sodium indate (NaInO₂) (space group No. 166); PBEsol+U; electron band mass: 0.26 m_e
Sc₂In₂Al₃N₇ (space group No. 160); DFT (PBEsol); theoretical electronic band gap: 0.88 eV
NiSnF6 (space group R-3), -2% uniaxial strain along [0001]; HSE06 hybrid DFT; length of lattice vector a: 5.359 Å; c-axis length: 13.50 Å; calculated density: 4.323 g/cm^3; mean nearest-neighbour (NN) spacing: 1.972 Å; smallest first-neighbour distance of tin: 1.968 Å; maximum first-shell Sn–neighbour separation r_max: 1.968 Å [measured: unstrained NiSnF6 (R-3): a = 5.15 Å (powder, uncertain last digit)]
Cu3Au-type VPt₃, -1.5% axial strain in the [001] direction; WC (remark: doubtful); average Fermi velocity: 2.451 10⁵ m/s
Li₂BeSnTe₄ (space group No. 82); DFT (PBEsol); electron band mass: 0.43 m_e
Na₂LiRhH₆ (space group No. 164); PET-MAD-S 1.6 (machine-learned potential); elastic stiffness coefficient c44: 2.40 GPa; Poisson's ratio from the Hill-averaged bulk and shear moduli: 0.295; longitudinal wave velocity of the polycrystalline aggregate: 3.885 km s⁻¹; polycrystalline shear wave velocity: 2.094 km s⁻¹; Debye characteristic temperature from elastic data: 308.6 K
Cd₂HgSe₃ (space group No. 9), +1.5% equibiaxial strain in (001); DFT (PBEsol); lowest q = 0 optical phonon frequency ν_opt (minus sign if imaginary): 25.73 cm⁻¹
Ca₂FeCo₃Si₂P₂ (space group No. 5), +1.2% equibiaxial strain in (001); PET-MAD-S 1.6 (machine-learned potential); average volume per atom: 14.4 A^3/atom
Cs2ZnSnTe4 (space group I-42m); r²SCAN+SOC; average volume per atom: 39.2 A^3/atom
ZrTe2S6 (space group C2/m); r²SCAN+SOC (remark: doubtful: it includes the strain energy of another functional's geometry); E_form: -0.53 eV atom⁻¹
InAl₅P₄As₂ (space group No. 156); rMS-RPBEl; average volume per atom: 22.6 A^3/atom
Sr₂AuBiO₆ (space group No. 12); r2SCAN meta-GGA; average volume per atom: 15.1 A^3/atom
Ca₂Pd₃Au (space group No. 166); MACE-MPA-0 (machine-learned potential); bulk modulus: 79 GPa
HfZrS4 (space group P2/m), -1% uniaxial strain along [010]; rVV10; average volume per atom: 23.0 A^3/atom
wurtzite AlN (space group P63mc); HSE06 hybrid DFT; theoretical Eg (direct): 5.621 eV [measured: band gap = 6.2 eV (wurtzite, 298 K)]
Ag₃SbO₄ (space group No. 218), -1% axial strain in the [110] direction; BEEF-vdW; average volume per atom: 16.5 A^3/atom